rSCAN run on Pb3HgMgTe5 (lead mercury magnesium telluride) (R3m, no. 160), pressurized to 2 GPa finished: volume = 31 Å³/atom
DFT-PBEsol run on ScGaAl2O6 (scandium gallium aluminum oxide) (R3, no. 146) finished: volume = 10 Å³/atom
DFT-r2SCAN run on Ba2TiRuO6 (barium titanium ruthenium oxide) (Fm-3m, no. 225) finished: volume = 13 Å³/atom
PET-OMAD-S (machine-learned potential) run on In3Al3N4As2 (P3m1, no. 156) finished: volume = 17 Å³/atom
DFT-PBE run on rock-salt InN (Fm-3m, no. 225) finished: volume = 13 Å³/atom [experimental value: InN (P63mc): volume 15.39 Å³/atom (diffraction)]
DFT (LDA) run on Nb-Mo compound NbMo (R-3m, no. 166) finished: volume = 16 Å³/atom
PET-MAD-S 1.6 (machine-learned potential) run on Ag-In compound Ag7In3 (P3m1, no. 156), +0.8% uniaxial deformation along [0001] finished: volume = 20 Å³/atom
DFT-r2SCAN run on In6Sb5N (P31m, no. 157), -2.4% biaxial strain parallel to (0001) finished: volume = 30 Å³/atom
DFT-PBE run on La3TiAl2O9 (lanthanum titanium aluminum oxide) (P4/mmm, no. 123), -2% uniaxial deformation along [110] finished: volume = 11 Å³/atom
MACE-MPA-0 (machine-learned potential) run on L10 PdFe finished: volume = 14 Å³/atom
DFT-PBE run on ScNbIr6B (scandium niobium iridium boride) (F-43m, no. 216) finished: volume = 14 Å³/atom
DFT (LDA) run on PbGeCSe (R3m, no. 160) finished: volume = 19 Å³/atom
DFT-r2SCAN run on LaFeSi (P4/nmm), at 5 GPa finished: volume = 19 Å³/atom
PET-OMat-S (machine-learned potential) run on NbSiC2 (P3m1, no. 156) finished: volume = 12 Å³/atom
DFT-PBE run on LiAlW2O8 (lithium aluminum tungsten oxide) (P2, no. 3) finished: volume = 11 Å³/atom
rev-vdW-DF2 run on Sn4C3Ge (R3m), +1.6% biaxial strain in the (0001) plane finished: volume = 19 Å³/atom
PET-OMAD-S (machine-learned potential) run on Cu (R-3m, no. 166) finished: volume = 11 Å³/atom [experimental value: Cu (Fm-3m): volume 11.81 Å³/atom (diffraction)]
SevenNet-l3i5 (machine-learned potential) run on B2 VRu (Pm-3m), +2% biaxial strain in the (001) plane finished: volume = 14 Å³/atom [experimental value: unstrained VRu (Pm-3m): volume 13.37 Å³/atom (diffraction)]
DFT-PBEsol run on NaAgB2H8 (P3m1, no. 156) finished: volume = 11 Å³/atom
DFT-PBEsol run on WMo2GeSi5 (Cm, no. 8), -2.4% uniaxial deformation along [010] finished: volume = 13 Å³/atom
DFT-PBE run on HfZr2O6 (hafnium zirconium oxide) (C2, no. 5), +2.4% uniaxial deformation along [100] finished: volume = 25 Å³/atom
PET-OMat-S (machine-learned potential) run on Ni-Fe compound NiFe (C2/m, no. 12), -3% uniaxial deformation along [010] finished: volume = 11 Å³/atom [experimental value: unstrained NiFe (P4/mmm): volume 11.49 Å³/atom (diffraction)]
r²SCAN+rVV10 run on TiNiAl4 (Amm2) finished: volume = 14 Å³/atom
SevenNet-l3i5 (machine-learned potential) run on alpha-CsCl (Pm-3m) finished: volume = 38 Å³/atom [experimental value: volume 34.84 Å³/atom (diffraction)]